{"formula": "RbKZn2Sb2", "sg": "P-3m1", "xc": "DFT-HSE06", "theoretical E_g^dir [eV]": 1.334}
{"formula": "LiTiRhGe", "sg": "#216", "xc": "PET-MAD-S 1.6 (machine-learned potential)", "lowest zone-centre optic mode frequency (negative when imaginary) [cm⁻¹]": 185.2}
{"formula": "ZrCoZnIn", "sg": "#216", "xc": "DFT-r2SCAN", "V/N [A^3/atom]": 16}
{"formula": "GeHfO3", "sg": "#160", "xc": "vdW-DF-C09", "CBM effective mass [m₀]": 0.70}
{"formula": "MgLaSn", "sg": "#139", "xc": "DFT-PBEsol", "remark": "without LO-TO splitting", "ω_max(Γ) [cm⁻¹]": 221}
{"formula": "Ga3AlPSb3", "sg": "Pmm2", "xc": "DFT-HSE06", "theoretical band gap E_g [eV]": 0.8}
{"formula": "Au5Ni", "sg": "#123", "xc": "HISS", "bulk modulus K [GPa]": 155}
{"formula": "AlB2-type yttrium diboride", "sg": "#191", "xc": "DFT-HSE06", "V/N [A^3/atom]": 12, "measured": "volume 11.98 Å³/atom (diffraction)"}
{"formula": "ordered Hg0.25Cd0.75S0.75Se0.25", "sg": "#160", "xc": "DFT-PBEsol", "lowest zone-centre optic mode frequency (negative when imaginary) [cm⁻¹]": 23.27}
{"formula": "Cd3Hg2S4Te", "sg": "R3m", "xc": "PET-MAD-S 1.6 (machine-learned potential)", "single-crystal elastic constant C44 [GPa]": 12.51, "Poisson's ratio ν_H in the Hill approximation": 0.376, "polycrystalline longitudinal elastic wave velocity v_l [km s⁻¹]": 3.460, "transverse wave speed c_T in a polycrystalline solid [km s⁻¹]": 1.544, "θ_D^el [K]": 172.1}
{"formula": "Ga2SbS4", "sg": "I4/m", "case": "+1.6% biaxial strain in the (001) plane", "xc": "DFT-PBEsol", "strain energy [meV per atom]": 1.858, "average in-plane stress (tensile positive) [GPa]": 0.686}
{"formula": "Rh4Sn3Pb5", "sg": "P-43m", "case": "+1.2% uniaxial strain along [110]", "xc": "DFT-PBEsol", "V/N [A^3/atom]": 23}